{"formula": "Ba2Sr2HfZr3O12", "sg": "P-1", "xc": "MACE-MPA-0+D3(BJ) (machine-learned potential)", "bulk modulus [GPa]": 153}
{"formula": "In2TeSe", "sg": "R3m, rhombohedral", "xc": "MACE-MPA-0+D3(BJ) (machine-learned potential)", "bulk modulus [GPa]": 22}
{"formula": "L10 AgAu", "sg": "P4/mmm, tetragonal", "xc": "GGA-PBE", "bulk modulus [GPa]": 115}
{"formula": "Cs4SnPb3Cl12", "sg": "Im-3m, cubic", "xc": "MACE-MPA-0 (machine-learned potential)", "bulk modulus [GPa]": 22}
{"formula": "ZnCd4S4Se", "sg": "Cm, monoclinic", "xc": "PET-MAD-S 1.6 (machine-learned potential)", "bulk modulus [GPa]": 60}
{"formula": "Fe2CoNi", "sg": "Cmcm, orthorhombic", "xc": "PET-OMat-S (machine-learned potential)", "bulk modulus [GPa]": 179}
{"formula": "NaLiSe", "sg": "F-43m", "xc": "AM05", "bulk modulus [GPa]": 28}
{"formula": "Mn2AlAs", "sg": "P2_1, monoclinic", "xc": "SevenNet-0 (machine-learned potential)", "bulk modulus [GPa]": 107}
{"formula": "MgCdZnTe3", "sg": "P3m1, trigonal", "xc": "MACE-MPA-0 (machine-learned potential)", "bulk modulus [GPa]": 37}
{"formula": "Fe3Co2Ni", "sg": "Cmmm", "xc": "EAM (force field)", "remark": "doubtful: it relaxed to a cell whose proportions differ from the given one's by over 8%", "bulk modulus [GPa]": 167}
{"formula": "Y2Sc6AlInN10", "sg": "P1, triclinic", "xc": "PET-OMAD-S (machine-learned potential)", "bulk modulus [GPa]": 182}
{"formula": "Ga4Te2SeS", "sg": "P3m1", "xc": "MACE-MPA-0+D3(BJ) (machine-learned potential)", "bulk modulus [GPa]": 33}
{"formula": "Ru2PAs", "sg": "Pmn2_1, orthorhombic", "xc": "SevenNet-0 (machine-learned potential)", "bulk modulus [GPa]": 145}
{"formula": "AlGaB2N4", "sg": "Amm2, orthorhombic", "xc": "PET-MAD-S 1.6+D3(BJ) (machine-learned potential)", "bulk modulus [GPa]": 278}
{"formula": "Te5Se3", "sg": "Pm-3m, cubic", "xc": "PET-OMAD-S (machine-learned potential)", "bulk modulus [GPa]": 70}
{"formula": "Ag3NbTe3S", "sg": "R3m, rhombohedral", "xc": "GGA-PBEsol", "bulk modulus [GPa]": 27}
{"formula": "Sb2SeTe2", "sg": "Pm, monoclinic", "xc": "PET-OMat-S (machine-learned potential)", "bulk modulus [GPa]": 13, "lab value": "Sb2SeTe2 (R-3m): bulk modulus = 44 GPa (powder, high-pressure X-ray diffraction)"}
{"formula": "NaTlGa2Te4", "sg": "I422, tetragonal", "xc": "GGA-PBEsol", "bulk modulus [GPa]": 27}
{"formula": "HfTiN2", "sg": "P4/mmm", "xc": "GGA-PBEsol", "bulk modulus [GPa]": 290}
{"formula": "CaPbB4C4", "sg": "I422, tetragonal", "xc": "GGA-PBE", "bulk modulus [GPa]": 128}
{"formula": "Hf3Mo2WC3N3", "sg": "P31m, trigonal", "xc": "MACE-MPA-0 (machine-learned potential)", "bulk modulus [GPa]": 240}
{"formula": "Si", "xc": "optB86b-vdW", "bulk modulus [GPa]": 91, "lab value": "bulk modulus = 99 GPa (diamond)"}
{"formula": "TaNbTi6Si8", "sg": "Fmmm, orthorhombic", "xc": "PET-OMat-S (machine-learned potential)", "bulk modulus [GPa]": 139}
{"formula": "Ba3Sr", "sg": "Fm-3m", "xc": "PET-MAD-S 1.6 (machine-learned potential)", "bulk modulus [GPa]": 8}